First-principles data

[HSE06] alpha-tellurium dioxide (space group P41212): calculated smallest direct band-gap energy E_g,dir = 4.24 eV, calculated fundamental gap including spin–orbit effects = 4.08 eV; vs experimental value: smallest direct gap = 3.79 eV (alpha-TeO2 (paratellurite), powder, diffuse reflectance spectroscopy), optical gap = 3.69 eV (from a Tauc plot for an indirect gap, at room temperature, by diffuse reflectance, on a powder)